Calculated properties

When Cu2HgGeS3Se [Cm] is calculated with PET-OMAD-S (machine-learned potential), the volume is 20.2 Å³/atom.

When the Rh-Ni-Au-Zn compound Rh4NiAuZn6 [I4/mmm] is calculated with MACE-MPA-0 (machine-learned potential), the volume is 13.9 Å³/atom.

We ran MACE-MPA-0+D3(BJ) (machine-learned potential) on Sr3TiGeO7 [I4mm] and found that its volume is 12.7 Å³/atom.

When ordered MoS0.5Te1.5 [P3m1] (+2% (0001) biaxial strain) is calculated with DFT (LDA), the volume is 23.0 Å³/atom.

We ran DFT-r2SCAN on K3Tl3H4F2 [C2] and found that its volume is 21.6 Å³/atom.

When germanium ditelluride [P6_3mc] is calculated with rev-vdW-DF2, the volume is 27.7 Å³/atom.

We ran DFT-HSE06 on disodium disulfide [Cmce] (remark: doubtful: it relaxed to a cell whose proportions differ from the given one's by over 8%) and found that its volume is 23.5 Å³/atom. When NaS (R-3m) is measured, the volume is 26.23 Å³/atom (diffraction).

When the Ag-Li compound Ag5Li3 [P4/mmm] (-1% (110) biaxial strain) is calculated with DFT-r2SCAN, the volume is 17.3 Å³/atom.

We ran DFT-r2SCAN on WCrSi4C6 [P3m1] (+2.4% (0001) biaxial strain) and found that its volume is 11.4 Å³/atom.

We ran HSE06+D3 on C20H17ClN2O4 [P1] and found that its volume is 9.8 Å³/atom. As measured, it has a volume of 10.29 Å³/atom (296 K, diffraction).

When the Ni-Pd-Cu-Sn compound NiPd2CuSn4 [C2/m] (uniaxially strained by +1.2% along [001]) is calculated with DFT-r2SCAN, the volume is 19.0 Å³/atom.

We ran DFT-PBEsol on In5BN5P [Cm] and found that its volume is 15.1 Å³/atom.

We ran PBE+U on Li4TiV3O8 [P-1] and found that its volume is 9.4 Å³/atom.

We ran DFT-r2SCAN on the tantalum niobium tungsten carbide TaNb6WC4 [P3m1] (under 8 GPa) and found that its volume is 13.4 Å³/atom.

We ran DFT-r2SCAN on the Ag-Au-In compound AgAuIn4 [Ama2] and found that its volume is 23.1 Å³/atom.

We ran PET-OMat-S (machine-learned potential) on V6WMn [Cmmm] and found that its volume is 13.4 Å³/atom.

When C4H3ClN2 [P2_1/c] is calculated with PET-MAD-S 1.6+D3(BJ) (machine-learned potential), the volume is 11.5 Å³/atom.

We ran DFT-PBEsol on AgCd2AlSe4 [Cm] and found that its volume is 26.1 Å³/atom.

When the Mn-Pt-Ni compound MnPt3Ni4 [P4/mmm] (+1% (001) biaxial strain) is calculated with DFT-PBEsol (remark: not the ground state), the volume is 12.6 Å³/atom.

When the Sr-Mg-Ag compound SrMg2Ag4 [I4/mmm] (uniaxially strained by +2% along [110]) is calculated with PET-OMat-S (machine-learned potential), the volume is 22.1 Å³/atom.

When Rb2InBr4Cl [I4mm] is calculated with DFT-PBEsol, the volume is 36.4 Å³/atom.

We ran DFT-PBEsol on the W-Rh-Al compound WRh2Al [P4/mmm] (-1% (100) biaxial strain) and found that its volume is 13.7 Å³/atom.

When the hafnium zinc cadmium silicide Hf6Zn4CdSi [Cmmm] is calculated with DFT-r2SCAN, the volume is 18.1 Å³/atom.

We ran DFT-r2SCAN on the nickel cobalt germanide NiCo6Ge [P-6m2] and found that its volume is 11.0 Å³/atom.

When MgHgZn2Te4 [C2] is calculated with DFT-HSE06, the volume is 31.6 Å³/atom.

When K2TaAlO6 [Fm-3m] (-4.5% uniaxial strain along [001]) is calculated with HISS, the volume is 11.5 Å³/atom.

We ran DFT-PBEsol on the barium gallium hafnium oxide BaGa2HfO6 [P4/mmm] and found that its volume is 11.2 Å³/atom.

When Al5PtNi2 [I4/mmm] is calculated with rev-vdW-DF2, the volume is 13.5 Å³/atom.

When the cadmium beryllium sulfide Cd4BeS5 [R3m] is calculated with DFT-r2SCAN, the volume is 23.2 Å³/atom.

When face-centered cubic argon (under 2 GPa) is calculated with rVV10, the volume is 27.9 Å³/atom.

We ran SevenNet-l3i5 (machine-learned potential) on the V-Co compound VCo7 [P-6m2] and found that its volume is 10.8 Å³/atom.

When the Pu-Pt compound PuPt3 [P4/mmm] is calculated with DFT-r2SCAN (remark: not the ground state), the volume is 17.7 Å³/atom. Experimentally, PuPt3 (Pm-3m) has a volume of 17.29 Å³/atom (diffraction).